Calculated properties

## Zr4PdSi (space group P4/mcc)
r2SCAN meta-GGA results
cell volume per atom: 20 A^3/atom

## Sc$_{23}$YBa$_{24}$O$_{60}$ (space group Pm, monoclinic)
HSE06 hybrid DFT results
calculated E$_g$^SOC: 4.17 eV

## Co$_4$FeMn$_3$ (space group P4/mmm, tetragonal)
r2SCAN meta-GGA results
maximum local magnetic moment: 3.13 μB
magnetization: 2.17 T
unsigned degree of spin polarisation at E$_F$: 79 %
min(E$_{non}$-FM) − E$_{FM}$: 86 meV per magnetic atom

## silver aluminum sulfide (space group P3m1, trigonal)
r2SCAN meta-GGA results
remark: no self-trapped carrier was found
STH binding energy: 0.00 eV

## Sr2NiWO6 (space group P21/c)
r²SCAN+U results
OH* binding free energy ΔG_OH: 0.45 eV
O₂ evolution overvoltage: 1.26 V
ΔG_O* − ΔG_OH*: 2.49 eV
absolute deviation of the OH* → O* reaction free energy from 1.6 eV: 0.89 eV

## SnInO$_2$ (space group R$\bar{3}$m, rhombohedral)
r²SCAN+rVV10, Reuss's bound at 300 K results
r2SCAN-calculated K$_{Reuss}$ at 300 K: 118.1 GPa

## cubic Laves phase Al$_2$Sc
r2SCAN meta-GGA results
net magnetic moment μ: 0.0 μB/atom

## T2-MgAl2C2 (space group P-3m1)
r²SCANh results
calculated band gap: 2.6 eV

## ZnNi$_2$Fe$_5$Sb$_{16}$ (space group P2/m, monoclinic)
r2SCAN meta-GGA results
bulk elastic modulus: 71 GPa

## LiMg4Sc(PO4)4 (space group P-1)
a hybrid's calculation of manganese's light (HSE06 ΔSCF on r²SCAN+U's structure, scaled to measurement) results
Mn²⁺ photoluminescence (PL) energy: 1.623 eV

## CuAg$_2$AsS$_4$ (space group I$\bar{4}$, tetragonal)
r2SCAN meta-GGA results
net magnetic moment μ: 0.0 μB/atom

## SrMg4Ag (space group Cmcm), (061) surface
r2SCAN meta-GGA results
vacuum work function: 3.2 eV

## BaSiP2 (space group C2/c), gap: HSE06, wavelength: 589, thickness: 500
r²SCAN with independent particles and HSE06's gap, where absorption reaches 1 per μm results
remark: 0.76 eV above the gap
photon energy at which the absorption coefficient reaches 1 μm⁻¹: 2.19 eV

## CdZn4Te5 (space group P3m1)
r2SCAN meta-GGA results
shear modulus: 22 GPa
Young's modulus of elasticity: 56 GPa

## ZrSnO4 (space group P2/c)
r²SCAN+rVV10 results
ρ: 6.26 g/cm3
decomposition energy (negative if stable): 43 meV atom⁻¹
energy of cohesion: 6.31 eV per atom

## Ru$_{16}$CuBa$_7$O$_{48}$ (space group Cm, monoclinic)
r2SCAN meta-GGA results
shear modulus: 33 GPa
Young's modulus of elasticity: 88 GPa

## La36TaW5O72 (space group P-1)
r2SCAN meta-GGA results
remark: the magnetic order is undecided
net magnetic moment μ: 0.0 μB/atom

## Ni13Zn3 (space group I4/mmm)
r2SCAN meta-GGA results
transport spin polarisation P$_t$ (negative for minority spin): 69 %
minimum plasma frequency over all directions: 4.65 eV
intraband plasma frequency maximised over crystal directions: 5.21 eV
product of bulk resistivity and electron mean free path: 10.2 10⁻¹⁶ Ω m²
ρλ along the best axis: 9.1 10⁻¹⁶ Ω m²
ρλ along the worst axis: 13.6 10⁻¹⁶ Ω m²

## In$_4$HgTe$_3$ (space group P$\bar{3}$m1, trigonal)
r²SCAN+rVV10 results
formation enthalpy: -0.2 eV per atom

## Ag$_5$YSr$_2$S$_6$ (space group C2/m, monoclinic)
r2SCAN meta-GGA results
calculated E$_g$^dir: 1.74 eV

## Ga$_2$CuAsSe$_2$ (space group I$\bar{4}$m2, tetragonal)
r²SCAN+rVV10, for its lowest face results
γ$_s$: 0.49 J m⁻²
surface IP: 4.90 eV

## InScY$_2$ (space group Cmcm, orthorhombic)
r2SCAN meta-GGA results
mean specific surface energy of the Wulff polyhedron: 1.08 J m⁻²
flatness of the equilibrium crystal habit: 1.08
equilibrium crystal shape (ECS) elongation: 1.03
sphericity of the Wulff shape: 0.95
E$_f$ of a 5 nm nanoparticle: -0.118 eV per atom

## GaCd$_2$CuTe$_4$ (space group Pmn2$_1$, orthorhombic)
r2SCAN meta-GGA results
cell volume per atom: 31 A^3/atom

## InY$_3$ (space group P6$_3$/mmc, hexagonal), V$_\text{Y}$[0] defect
r2SCAN meta-GGA results
net magnetic moment of the vacancy supercell relative to the pristine supercell: -2.78 μB

## Ti$_2$CSe (space group P6$_3$/mmc, hexagonal)
r2SCAN meta-GGA results
shear modulus: 125 GPa
Young's modulus of elasticity: 302 GPa

## Zr15WO32 (space group I-42m)
PBE0 results
cell volume per atom: 11 A^3/atom

## AlPd$_2$La$_2$(0 2 1) surface (space group C2/c, monoclinic)
r2SCAN meta-GGA results
surface formation energy: 1.0 J m⁻²

## ordered Sr$_{0.75}$Ca$_{0.25}$TiO$_3$(0 1 0) surface (space group Pm, monoclinic), on: cation
r2SCAN meta-GGA results
cation-site NH$_3$ adsorption energy: -1.04 eV

## InCs$_3$As$_2$ (space group Ibam, orthorhombic)
r²SCAN+rVV10 results
ρ: 4.66 g/cm3
decomposition energy (negative if stable): 3 meV atom⁻¹
energy of cohesion: 2.48 eV per atom

## Ba$_7$Zn$_8$HfC$_8$O$_{24}$F$_{16}$ (space group P1, triclinic)
HSE06 hybrid DFT results
calculated band gap: 3.4 eV

## monoclinic zirconia
r2SCAN meta-GGA results
cell volume per atom: 12 A^3/atom
lab value: volume = 11.73 Å³/atom (298 K, diffraction)

## Pd$_4$Tm$_3$Ge$_4$(1 2 1) surface (space group Immm, orthorhombic)
r2SCAN meta-GGA results
remark: on (121), with the saddle 0.69 eV below the gas
r2SCAN activation energy for H$_2$S dissociation from the gas phase: 0.00 eV